DFT results

CoCrP [Pmn2_1] was studied in GGA-PBE, where its formation energy equals -0.59 eV per atom.
Within MACE-MPA-0 (machine-learned potential), TaVN2 [Imm2] is found to have a bulk modulus of 315 GPa.
fluorite-type SiO2 [Fm-3m] was studied in SevenNet-l3i5 (machine-learned potential), where its volume equals 8.0 Å³ per atom. In the lab, SiO2 (P3221) shows a volume of 12.55 Å³/atom (diffraction).
Within DFT-LDA, BN [P6_3/mmc] is found to have an electron effective mass of 0.49 electron masses.
Ni2CoPd [F-43m] was studied in GGA-PBE, where its volume equals 12.3 Å³ per atom.
SnMo2TaSe3S5 [P3m1] was studied in rVV10, where its density of states within about 0.4 eV of the Fermi level equals 0.333 states/eV per atom.
IrFe2OsTa4 [R-3m] (-2.4% [0001] uniaxial strain) was studied in GGA-PBEsol, where its lattice constant a equals 4.442 Å, its lattice constant c equals 21.05 Å, its density equals 16.87 g/cm³, its mean distance to the nearest neighbour equals 2.622 Å, its shortest distance from Os to its first shell of neighbours equals 2.624 Å and its longest distance from Os to its first shell of neighbours equals 2.701 Å.
Within r2SCAN meta-GGA, K2Br3 [R-3c] (under 4 GPa pressure) (remark: doubtful) is found to have a density of states within about 0.2 eV of the Fermi level of 0.569 states/eV per atom.
Within SevenNet-0 (machine-learned potential), Zn2SSe [R3m] is found to have a volume of 21.9 Å³ per atom.
wurtzite MgSe [P63mc] (+5.4% shear strain between [0001] and [11-20]) was studied in DFT-LDA, where its hole mass (harmonic mean over directions) equals 0.451 m_e.
Within GGA-PBEsol, FeCdO2 [P4/mmm] (in the MgCdO2 lattice) is found to have a mean distance to the nearest neighbour of 2.262 Å and a mean distance from the Fe site to its 6 nearest neighbours of 2.263 Å.
Within GGA-PBEsol, a sheet of Sb2AsPS8 is found to have an electron effective mass of 0.42 electron masses.
Within optB88-vdW, ordered Ge0.2Si0.8 [R-3m] (+1.5% [1-100] uniaxial strain, lateral dimensions fixed) is found to have a calculated band gap of 0.69 eV. In the lab, Ge0.2Si0.8 (alloy, amorphous) shows an optical gap of 1.62 eV (film, hydrogenated (a-Si1-xGex:H), glow discharge).
Within rVV10, PbBr2 [R-3m] (input structure: variant 2 in space group R-3m) is found to have a volume of 35.5 Å³ per atom. Measurements on PbBr2 (Pnma) find a volume of 30.32 Å³/atom (diffraction).
Within DFT-LDA, RhO2 [P4_2/mnm] (+2.25% [110] uniaxial strain, lateral dimensions fixed) is found to have a density of states within about 0.2 eV of the Fermi level of 0.598 states/eV per atom, an energy relative to the unstrained cell of 8.278 meV/atom and a uniaxial stress, positive in tension of 11.07 GPa.
Sn2LaKO6 [P4/mmm] was studied in GGA-PBE, where its calculated smallest direct gap equals 2.120 eV.